Simulation summary

Calculations on Ni₂ZrP₂ (I4/mmm, No. 139) with DFT (PBEsol) yield an out-of-plane (c-axis) ρλ product of 12.96 10⁻¹⁶ Ω m².
Calculations on Al₃PSb₂ (P3m1, No. 156) with DFT (PBEsol) yield a min. optical phonon freq. at Γ (imag. as negative) of 44.84 1/cm, an average κL at room temperature of 21.89 W m⁻¹ K⁻¹, a basal-plane (⊥ c) lattice thermal conductivity at room temperature of 23.09 W m⁻¹ K⁻¹, a c-axis lattice thermal conductivity at room temperature of 19.50 W m⁻¹ K⁻¹ and a directionally averaged lattice thermal conductivity at room temperature without isotope scattering of 22.16 W m⁻¹ K⁻¹.
With PET-OMat-S+D3(BJ) (machine-learned potential), we obtain for CdCs₂Cl₂Br₂ (I4/mmm, No. 139) an elastic stiffness constant C44 of 2.37 GPa, a Hill-averaged Poisson ratio of 0.346, an aggregate compressional wave velocity VP of 2.551 km s⁻¹, a shear sound speed (polycrystalline) of 1.238 km s⁻¹ and a Debye temperature derived from elastic moduli of 125.6 K.
Calculations on BaSrHfPtO6 (Cm) with WC (remark: doubtful: it includes the strain energy of another functional's geometry) yield a formation energy referenced to the C2/m phases of Sr₂HfPtO₆ and Ba₂HfPtO₆ of 12.38 meV per atom.
Calculations on Ni₂CoBa₆Ge₃ (Cm, No. 8) with r2SCAN meta-GGA yield a net spin moment of 0.23 μB per atom.
Calculations on InScSb₂Se₂Te₄ (Pm, No. 6) with r2SCAN+D3(BJ) yield a min. optical phonon freq. at Γ (imag. as negative) of 33.93 1/cm.
When unstrained Si (Ia-3) is measured, the band gap is 0.03 eV (far-infrared transmission). Calculations on Si (Ia-3) (+2.4% uniaxial strain along [111]) with vdW-DF3-opt1 yield a theoretical band-gap energy of 0.00 eV.
Calculations on HfAu4Ag (C2/m) with DFT (PBEsol) yield an atomic volume of 17.6 Å³ per atom.
With DFT (PBEsol), we obtain for TaNbCo4Al6 (I4/mmm) (-0.5% biaxial strain in the (100) plane) a min. optical phonon freq. at Γ (imag. as negative) of 121.1 1/cm.
Calculations on ZnSiN₂ (R3m, No. 160) with r2SCAN meta-GGA yield an average κL at room temperature of 56.99 W m⁻¹ K⁻¹, a basal-plane (⊥ c) lattice thermal conductivity at room temperature of 63.83 W m⁻¹ K⁻¹, a c-axis lattice thermal conductivity at room temperature of 43.31 W m⁻¹ K⁻¹ and a directionally averaged lattice thermal conductivity at room temperature without isotope scattering of 65.39 W m⁻¹ K⁻¹.
Calculations on PtNbTi₂ (Fm3̄m, No. 225) with HISS+SOC yield a D(E) averaged from about 0.2 eV below to about 0.2 eV above EF of 0.729 states/eV per atom and an average Fermi velocity of 3.380 10⁵ m/s.
Calculations on GaPSSe₃ (P1, No. 1) with PET-OMAD-S (machine-learned potential) yield an atomic volume of 24.4 Å³ per atom.
Calculations on Lu₄O (Pm3̄m, No. 221) with HSE06 hybrid DFT (remark: doubtful) yield a D(E) averaged from about 0.2 eV below to about 0.2 eV above EF of 1.033 states/eV per atom.
Calculations on GaIn₅As₃PSb₂ (P1, No. 1) (+1.2% (010) biaxial strain) with HSE06 hybrid DFT yield a theoretical direct band gap of 0.186 eV.
With HSE06 hybrid DFT, we obtain for Zr₂GeC (R3m, No. 160) (at the lattice parameters of Ti₂GeC) (remark: without LO-TO splitting) a maximum zone-center phonon frequency (no LO-TO splitting) of 726 1/cm.
With SOGGA11, we obtain for WGe₂ (I4/mmm, No. 139) (remark: without LO-TO splitting) a maximum zone-center phonon frequency (no LO-TO splitting) of 251 1/cm.
With optPBE-vdW, we obtain for Co₂MnLa (R3̄m, No. 166) an atomic volume of 17.9 Å³ per atom.
Calculations on MoPt (Pmma) with SevenNet-l3i5 (machine-learned potential) yield a min. optical phonon freq. at Γ (imag. as negative) of 48.06 1/cm.
In experiments on unstrained Ca3SiO (Imma), the band gap is 0.87 eV (powder, diffuse reflectance). With r2SCAN meta-GGA, we obtain for Ca3SiO (Imma) (-3.6% uniaxial strain along [010], other dimensions held) a theoretical band-gap energy of 0.00 eV.
Calculations on Ag₂Zr₃Hf (P4mm, No. 99) with r2SCAN meta-GGA yield a ρ_calc of 8.764 g cm⁻³, a mean nearest-neighbour (NN) spacing of 3.011 Å, a lattice parameter a of 3.248 Å, a c lattice constant of 11.99 Å and a mean Ag-site bond distance (CN = 12) of 3.095 Å.
Calculations on Mn3SnGe2 (P6/mmm) with PBEsol+SOC yield a D(E) averaged from about 0.2 eV below to about 0.2 eV above EF of 0.486 states/eV per atom, a largest local magnetic moment (spin contribution) of 2.091 Bohr magnetons and a largest absolute orbital contribution to an atom's magnetic moment of 0.028 Bohr magnetons.
With r2SCAN+rVV10, we obtain for Ba2AlBiO6 (Fm-3m) (remark: doubtful) a directionally averaged hole effective mass (harmonic mean) of 0.992 m0.
Calculations on GaBiO₂S (P4mm, No. 99) with r2SCAN+D3(BJ) yield a min. optical phonon freq. at Γ (imag. as negative) of 109.4 1/cm, a mean clamped-ion dielectric constant of 6.443, a mean long-wavelength refractive index of 2.538 and an extraordinary minus ordinary refractive index of -0.269.
Experimentally, MgSiO3 (enstatite, Pbca) has a formation enthalpy of -1548.9 kJ/mol (298 K). Calculations on MgSiO3 (P21/m) with rVV10 yield an enthalpy of formation of -2.93 eV atom⁻¹.